Simulation summary

HfNb$_{3}$O$_{8}$ in R$\bar{3}$m, rhombohedral, N$_{\mathrm{O}}$ center (site 1 of 4), 12.5% N doping | HSE06 | electronic density of states near the Fermi level (within about 0.4 eV) 0.589 states/eV per atom
YTaN$_{2}$O in Pnma, orthorhombic | HSE06 | cell volume per atom 12 Å³/atom
Hf$_{2}$Ta$_{2}$S$_{5}$Se$_{3}$ in P3m1, trigonal, neutral Se$_{\mathrm{S}}$ center (site 5 of 5), 36-atom supercell, elemental reference states | optB88-vdW (remark: doubtful: it includes the strain energy of another functional's geometry) | formation energy 0.6 eV
Ta4Mo5 in I4/mmm, (110) surface, 6.8 Å film | r2SCAN | electronic density of states near the Fermi level (within about 0.2 eV) 1.044 states/eV per atom
C54 RuAl$_{2}$, Te$_{\mathrm{Ru}}$ center, 1 in every 8 substituted | HSE06 | calculated largest eigenvalue gap in the neighborhood of the Fermi level 0.283 eV | calculated energy of the lowest unoccupied state relative to the highest occupied state 0.283 eV [experiment: undoped RuAl2 (Fddd): band gap = 0.3 eV (polycrystal, 95% dense, Arrhenius fit of resistivity above 500 K)]
Ga$_{3}$PAsSb in Cmc2$_{1}$, orthorhombic | PBEsol | calculated minimum direct band gap 0.287 eV
BaZrO$_{3}$ in R$\bar{3}$, rhombohedral | HSE06 | calculated E$_{g}$ 6.0 eV [experiment: BaZrO3 (perovskite, Pm-3m): band gap = 5.0 eV (powder, optical spectroscopy)]
Y$_{6}$AsPSb$_{4}$ in Cmmm, orthorhombic | r2SCAN | crystal density 5.590 g/cm^3 | mean nearest-neighbour distance 2.951 Å | unit-cell edge length a 6.071 Å | b 18.15 Å | cell parameter along the c axis 6.073 Å | average nearest-neighbor distance around P (CN = 6) 2.969 Å
Mg$_{2}$RhAl$_{3}$ in R$\bar{3}$m, rhombohedral, Ir$_{\mathrm{Rh}}$ center, 12.5% Ir doping | HISS | electronic density of states near the Fermi level (within about 0.4 eV) 0.271 states/eV per atom
tetragonal BaWO$_{4}$, Bi$_{\mathrm{Ba}}$ center, 1 in every 4 substituted | HSE06 (remark: doubtful: it includes the strain energy of another functional's geometry) | substitutional energy 7.2 eV
MgLaAu4Zn2 in R-3m, neutral vacancy on the magnesium sublattice, 32-atom supercell, referenced to the pure elements | r2SCAN (remark: doubtful) | formation energy 1.3 eV
Sb$_{2}$Se$_{2}$Te in R3m, rhombohedral | HISS | calculated largest eigenvalue gap in the neighborhood of the Fermi level 0.687 eV | calculated energy of the lowest unoccupied state relative to the highest occupied state 0.687 eV